Simulation summary

Crystal  Functional  Mean linear thermal expansion at 300 K in the full quasi-harmonic approximation by r2SCAN [10⁻⁶/K]  Share of the positive part of the expansion at 300 K that modes with a negative Grüneisen parameter cancel, by r2SCAN [%]  experimental value
thortveitite-type scandium disilicate  r2SCAN meta-GGA  2.6  28  linear thermal expansion coefficient 5.4 10⁻⁶/K (polycrystal, 295 to 1523 K, dilatometry up to 1250 °C)